First-principles data

Calculations on Sn$_2$Ge$_2$SSe$_7$ (Cm) (uniaxial [001] strain of +2%) with PET-MAD-S 1.6+D3(BJ) (machine-learned potential) yield a volume of 24.3 Å^3/atom.

Calculations on LuInGa$_2$O$_6$ (R3) with PBE yield a volume of 11.8 Å^3/atom.

Calculations on SiO$_2$ (C2/m) with PBEsol yield a volume of 9.1 Å^3/atom. Experiment gives SiO2 (P3221) a volume of 12.57 Å³/atom (diffraction).

Calculations on SnGe (P6$_3$/mmc) (at a pressure of 4 GPa) with PET-OMat-S (machine-learned potential) yield a volume of 23.4 Å^3/atom.

Calculations on In$_3$AsSb$_2$ (Imm2) with vdW-DF-C09 yield a volume of 32.9 Å^3/atom.

With MACE-MPA-0 (machine-learned potential), we obtain for rock salt RbCl (Fm-3m) a volume of 37.0 Å^3/atom. Experimentally, RbCl (Fm-3m) has a volume of 35.63 Å³/atom (diffraction).

With LDA, we obtain for Ag (Cmcm) a volume of 16.8 Å^3/atom. In experiments on Ag (Fm-3m), the volume is 17.06 Å³/atom (diffraction).

With r2SCAN, we obtain for LiBiV$_4$O$_{12}$ (P-1) (at a pressure of 7.5 GPa) a volume of 11.0 Å^3/atom.

With PBE, we obtain for LuVO$_4$ (P2$_1$) a volume of 11.7 Å^3/atom. Measurements on LuVO4 (I41/amd) find a volume of 12.80 Å³/atom (298 K, diffraction).

Calculations on Sc$_2$H$_3$P$_3$O$_9$ (P6$_3$/m) with MACE-MPA-0 (machine-learned potential) yield a volume of 14.2 Å^3/atom. As measured, it has a volume of 13.52 Å³/atom (293 K, diffraction).

With LDA, we obtain for Cu$_2$InGaO$_4$ (P-3m1) a volume of 12.1 Å^3/atom.

With MACE-MPA-0 (machine-learned potential), we obtain for Na$_2$SrV$_4$O$_{12}$ (P4/nbm) (uniaxial [110] strain of +1.5%) a volume of 15.8 Å^3/atom. Measurements on unstrained Na2SrV4O12 (P4/nbm) find a volume of 14.77 Å³/atom (diffraction).

With EAM (force field), we obtain for CoAl$_4$ (I4/m) a volume of 15.5 Å^3/atom.

Calculations on Rb$_2$Sn$_2$O$_5$ (P4/mmm) (uniaxial [100] strain of +1.2%) with SevenNet-0 (machine-learned potential) yield a volume of 17.0 Å^3/atom.

Calculations on GeBiSbTe4 (P2) with PET-OMAD-S (machine-learned potential) yield a volume of 31.7 Å^3/atom.

With r2SCAN, we obtain for TiTa$_2$C$_3$ (P-3m1) a volume of 10.8 Å^3/atom.